{"formula": "ScInBN3", "sg": "C2/m, monoclinic", "xc": "PET-OMat-S (machine-learned potential)", "volume [Å³/atom]": 12.5}
{"formula": "AlIn3PAs3", "sg": "Pm, monoclinic", "case": "under an applied pressure of 6 GPa", "xc": "GW (G₀W₀@PBEsol)", "theoretical band gap [eV]": 1.16}
{"formula": "CdZnSn2O6", "sg": "R3, rhombohedral", "xc": "PBEsol", "hole mass (harmonic mean over directions) [m_e]": 2.541, "shear modulus (Hill average) [GPa]": 44.92, "Young's modulus (Hill average) [GPa]": 122.4, "elastic constant C11 [GPa]": 276.0, "elastic constant C12 [GPa]": 143.6}
{"formula": "WNbCN", "sg": "P-6m2", "xc": "PBEsol", "formation energy [eV/atom]": -0.43}
{"formula": "alpha-GeTe", "sg": "R3m, rhombohedral", "measured": "GeTe (Fm-3m): volume 26.81 Å³/atom (diffraction)", "xc": "PET-OMAD-S (machine-learned potential)", "volume [Å³/atom]": 26.1}
{"formula": "NaCrS2", "sg": "P-3m1, trigonal", "measured": "NaCrS2 (R-3m): volume 17.77 Å³/atom (300 K, diffraction)", "xc": "PBEsol", "volume [Å³/atom]": 17.5}
{"formula": "HfWN2", "sg": "P-6m2, hexagonal", "case": "(10-10)-plane biaxial strain: +1%", "xc": "LDA", "lattice constant c [Å]": 5.862, "density [g/cm³]": 15.12, "mean distance to the nearest neighbour [Å]": 2.176, "shortest distance from Hf to its first shell of neighbours [Å]": 2.312, "longest distance from Hf to its first shell of neighbours [Å]": 2.327, "strain normal to the (10-10) plane [%]": -0.584}
{"formula": "γ-TeO2", "sg": "P212121", "measured": "TeO2 (alpha-TeO2 (paratellurite), P41212): smallest direct gap 3.79 eV (powder, diffuse reflectance spectroscopy)", "xc": "TPSS", "theoretical smallest direct gap [eV]": 3.235}
{"formula": "Ru4CoNiAl6", "sg": "Cmmm, orthorhombic", "case": "(001)-plane biaxial strain: +2%", "xc": "PBEsol", "lattice constant a [Å]": 4.198, "lattice constant b [Å]": 12.60, "lattice constant c [Å]": 5.880, "density [g/cm³]": 7.302, "mean distance to the nearest neighbour [Å]": 2.537, "shortest distance from Ni to its first shell of neighbours [Å]": 2.565}
{"formula": "4H-SiC", "sg": "P63mc", "measured": "hole mass 1 m_e (4H, density-of-states)", "xc": "PBE+rVV10L", "hole mass (harmonic mean over directions) [m_e]": 0.620}
{"formula": "N-phase NaNbO3", "xc": "PBEsol", "remark": "without LO-TO splitting", "highest zone-center phonon frequency [cm-1]": 905}
{"formula": "SrCuMnAs2", "sg": "I-4m2", "xc": "SevenNet-0 (machine-learned potential)", "formation energy [eV/atom]": -0.57}
{"formula": "Nb2TiWO8", "sg": "Cm", "xc": "r²SCAN+SOC", "density of states within about 0.4 eV of the Fermi level [states/eV per atom]": 0.326}
{"formula": "Hf2Se3S", "case": "freestanding sheet, εxx = +1.6%, other strain components zero, x ∥ shortest lattice vector", "xc": "PBEsol", "electron affinity [eV]": 5.10}
{"formula": "InSe", "case": "freestanding sheet", "xc": "r²SCAN", "mean in-plane Young's modulus of the sheet [N/m]": 25.96}
{"formula": "NaPbI3", "sg": "Pm-3m, cubic", "xc": "PBEsol", "volume [Å³/atom]": 47.7}
{"formula": "SnSi3C4", "sg": "P-43m", "xc": "GFN1-xTB (tight binding)", "lowest optical phonon at the zone centre (negative if imaginary) [cm⁻¹]": 189.0}
{"formula": "Ge3Si3N8", "sg": "Pm", "xc": "PW91", "theoretical smallest direct gap [eV]": 3.134}
{"formula": "ScIn3O6", "sg": "R3, rhombohedral", "xc": "WC", "remark": "doubtful: it includes the strain energy of another functional's geometry", "formation energy [eV/atom]": -2.07}
{"formula": "SnSi5C6", "sg": "P3m1, trigonal", "xc": "TPSS", "hole mass (harmonic mean over directions) [m_e]": 0.599}
{"formula": "In3Ga3WO12", "sg": "R3, rhombohedral", "case": "(0001)-plane biaxial strain: +1%", "xc": "PBE", "lattice constant a [Å]": 9.566, "lattice constant c [Å]": 8.589, "density [g/cm³]": 6.803, "mean distance to the nearest neighbour [Å]": 1.974, "shortest distance from In to its first shell of neighbours [Å]": 2.109, "longest distance from In to its first shell of neighbours [Å]": 2.563}
{"formula": "Ruddlesden-Popper Sr2TiO4", "sg": "I4/mmm, tetragonal", "case": "under an applied pressure of 8 GPa", "measured": "Sr2TiO4 (I4/mmm) at ambient pressure: band gap 3.25 eV (powder, photoelectrochemical photocurrent spectrum)", "xc": "HSE06", "theoretical band gap [eV]": 3.54}
{"formula": "B6N5As", "sg": "Cm, monoclinic", "case": "under an applied pressure of 12 GPa", "xc": "r²SCAN", "longest distance from As to its first shell of neighbours [Å]": 1.887, "change in volume [%]": -3.721}
{"formula": "L12 MnNi3", "measured": "ordered moment 3.2 μB (for Mn, ordered alloy)", "xc": "WC", "density of states within about 0.2 eV of the Fermi level [states/eV per atom]": 1.045, "spin polarisation near the Fermi level [%]": 7.88, "largest spin moment on one atom [μB]": 3.018}
{"formula": "CdZnO2", "sg": "P-4m2, tetragonal", "xc": "PBE", "volume [Å³/atom]": 14.2}
{"formula": "Hf2ZrC2N", "sg": "P-3m1, trigonal", "case": "at the lattice parameters of Hf2TaC2N", "xc": "PBEsol", "mean distance to the nearest neighbour [Å]": 2.236, "mean distance from the Zr site to its 6 nearest neighbours [Å]": 2.294}
{"formula": "Cd3Mn2Te5", "sg": "R-3m, rhombohedral", "xc": "PBEsol", "remark": "not the ground state", "net magnetic moment [μB/atom]": 0.90}
{"formula": "ZrWGa6", "sg": "C2/m, monoclinic", "xc": "PBE", "theoretical band gap [eV]": 0.00}
{"formula": "PbSnO2", "sg": "Cmc21, orthorhombic", "xc": "rVV10", "mean electron effective mass [m_e]": 0.28}
{"formula": "Ba2ZrTiO6", "sg": "Fm-3m, cubic", "case": "+1.5% uniaxial deformation along [110], cell otherwise fixed", "xc": "rigid-ion Morse (force field)", "energy relative to the unstrained cell [meV/atom]": 2.771, "uniaxial stress, positive in tension [GPa]": 4.248}
{"formula": "In2GaAlN4", "sg": "P3m1, trigonal", "xc": "HSE06@PBE", "theoretical smallest direct gap [eV]": 1.509}
{"formula": "GeSnC2", "sg": "R3m, rhombohedral", "xc": "PBE", "volume [Å³/atom]": 14.8}